First-principles data

Within HSE06, Li4CdN2 (space group R-3m) is found to have a theoretical band gap of 1.5 eV.
Within SevenNet-l3i5 (machine-learned potential), FeIn2 (space group Fmmm) (remark: not the ground state) is found to have an elastic Debye temperature of 203.6 K.
zinc-blende HgSe was studied in N12 (remark: without LO-TO splitting), where its highest zone-center phonon frequency equals 117 cm-1. Measurements on it find a highest zone-centre phonon of 132 cm⁻¹ (far-infrared reflectivity).
Ga3B2Sb5 (space group R3m) was studied in optB86b-vdW (remark: doubtful: it includes the strain energy of another functional's geometry), where its formation energy equals 0.2 eV/atom.